DFT results

monoclinic Ga4Se4TeS in C2/m, No. 12 was studied in rev-vdW-DF2, where its atomic volume equals 22.6 Å³ per atom. Fe3Ge in Pm-3m was studied in MACE-MPA-0 (machine-learned potential), where its atomic volume equals 12.2 Å³ per atom. Experimentally, Fe3Ge (P63/mmc) has a volume of 12.21 Å³/atom (diffraction). Within r2SCAN+D3(BJ), La2CI2 in P-3m1 is found to have an atomic volume of 31.7 Å³ per atom. Within r²SCAN, chalcopyrite CuBSe2 is found to have an atomic volume of 16.9 Å³ per atom. Within r²SCAN, orthorhombic FeAu4Cu3 in Pmmm, No. 47 is found to have an atomic volume of 14.7 Å³ per atom. tetragonal Ta5Ni in P4/mmm, No. 123 was studied in PET-OMat-S (machine-learned potential), where its atomic volume equals 17.0 Å³ per atom. Within HSE, tetragonal copper aluminum disulfide in P42/m, No. 84 is found to have an atomic volume of 26.0 Å³ per atom. In experiments on CuAlS2 (I-42d), the volume is 18.57 Å³/atom (diffraction). Cd6S2SeTe3 in P3m1 (-1.6% biaxial strain in the (10-10) plane) was studied in SOGGA11, where its atomic volume equals 33.1 Å³ per atom. rhombohedral LaPdCuZn in R3m, No. 160 (biaxially strained by -1% in the (0001) plane) was studied in HSE, where its atomic volume equals 20.2 Å³ per atom. monoclinic Cd3Zn4Te7 in Cm, No. 8 was studied in GGA-PBEsol, where its atomic volume equals 30.4 Å³ per atom. CuZnHgBSe4 in I-4 (-0.5% uniaxial strain along [100]) was studied in GGA-PBEsol, where its atomic volume equals 20.5 Å³ per atom. Within r²SCAN, tetragonal Ir5GaAl4 in P4/mmm, No. 123 is found to have an atomic volume of 13.5 Å³ per atom. Within PET-OMat-S (machine-learned potential), orthorhombic IrNiAg2Al6 in Amm2, No. 38 is found to have an atomic volume of 15.1 Å³ per atom. Within GGA-PBEsol, monoclinic Y2Al3Si2 in C2/m, No. 12 (biaxially strained by -3.6% in the (100) plane) is found to have an atomic volume of 17.7 Å³ per atom. Measurements on unstrained Y2Al3Si2 (C2/m) find a volume of 19.11 Å³/atom (293 K, diffraction). Within PET-OMat-S (machine-learned potential), cubic Ni2GeS4 in Fd-3m, No. 227 is found to have an atomic volume of 17.2 Å³ per atom. Within GGA-PBEsol, rhombohedral platinum in R-3m, No. 166 (biaxially strained by +1% in the (0001) plane) is found to have an atomic volume of 15.2 Å³ per atom. As measured, unstrained Pt (Fm-3m) has a volume of 15.08 Å³/atom (diffraction). RhPt8 in I4/mmm (+1.5% uniaxial strain along [001]) was studied in HSE, where its atomic volume equals 15.0 Å³ per atom. trigonal Rh2Au in P-3m1, No. 164 was studied in LDA, where its atomic volume equals 14.5 Å³ per atom. orthorhombic nitrosyl bromide in Pnma, No. 62 was studied in HSE06+D3(BJ), where its atomic volume equals 21.1 Å³ per atom. Within r2SCAN+SOC, BaAg2Ge3 in P6/mmm is found to have an atomic volume of 22.3 Å³ per atom. Within SevenNet-0 (machine-learned potential), monoclinic Y5Mo2O12 in C2/m, No. 12 (+1.5% axial strain in the [100] direction) is found to have an atomic volume of 13.7 Å³ per atom. When unstrained Y5Mo2O12 (C2/m) is measured, the volume is 13.10 Å³/atom (diffraction). Within r²SCAN, tetragonal Co4Ga in I4/m, No. 87 (ferromagnetic order) (remark: doubtful) is found to have an atomic volume of 11.4 Å³ per atom. Within HSE, Pb2ZnO3 in P-3m1 is found to have an atomic volume of 14.8 Å³ per atom. monoclinic Pb4CdTe5 in C2/m, No. 12 (at 6 GPa) was studied in r²SCAN, where its atomic volume equals 30.1 Å³ per atom.